Formula; Symmetry; Method; Volume [Å³/atom]; lab value
PbF2; P4_2/mnm; PET-OMAD-S (machine-learned potential); 20; PbF2 (Fm-3m): volume = 17.38 Å³/atom (diffraction)